Compound	Symmetry	System	expt.	Method	Result
Ge3SiC4	No. 6	-	-	DFT (r2SCAN)	unit cell dimension a 4.661 angstrom; unit cell dimension b 2.887 angstrom; unit-cell parameter c 7.242 angstrom; D_calc 5.014 g cm⁻³; mean NN distance 1.766 angstrom; β (conventional cell) 92.25 deg
Co8Fe4Si3Ge	Pm-3m	-	-	DFT (r2SCAN)	unit cell dimension a 5.626 angstrom; D_calc 7.944 g cm⁻³; mean NN distance 2.424 angstrom
CsMg4Bi3	P4/mmm	-	-	DFT (r2SCAN)	unit cell dimension a 4.811 angstrom; unit-cell parameter c 11.69 angstrom; D_calc 5.261 g cm⁻³; mean NN distance 3.069 angstrom
HfZr3Ti3Ga	No. 156	-	-	DFT (r2SCAN)	unit cell dimension a 6.124 angstrom; unit-cell parameter c 9.764 angstrom; D_calc 6.970 g cm⁻³; mean NN distance 2.921 angstrom
Pd3PtNi6	No. 6	ordered, space group Pm, 54% unlike pairs	-	DFT (r2SCAN)	unit cell dimension a 6.340 angstrom; unit cell dimension b 2.660 angstrom; unit-cell parameter c 7.694 angstrom; D_calc 11.41 g cm⁻³; mean NN distance 2.494 angstrom
C16F8I2	No. 14	at 6 gigapascals	C16F8I2 (P21/c): a = 11.826, b = 5.078, c = 14.472 Å (single crystal, 123 K, single-crystal X-ray diffraction, on the paper's own axes)	r2SCAN+D3(BJ)	unit cell dimension a 11.70 angstrom; unit cell dimension b 4.680 angstrom; unit-cell parameter c 12.57 angstrom; D_calc 3.172 g cm⁻³; mean NN distance 1.371 angstrom; minimum first-shell distance around C 1.214 angstrom
Cu2CoO3	No. 59	-	a = 3.98, b = 9.409, c = 3.198 Å (diffraction, on the paper's own axes)	DFT (r2SCAN)	unit cell dimension a 3.904 angstrom; unit cell dimension b 9.646 angstrom; unit-cell parameter c 3.242 angstrom; D_calc 6.367 g cm⁻³; mean NN distance 1.952 angstrom
ZrMnZn3Hg	R3m	+1.6% uniaxial strain along [0001]	-	DFT (PBEsol)	unit cell dimension a 4.999 angstrom; unit-cell parameter c 13.23 angstrom; D_calc 9.448 g cm⁻³; mean NN distance 2.647 angstrom; minimum first-shell distance around Hg 2.614 angstrom; maximum distance from Hg to its first-shell neighbors 3.000 angstrom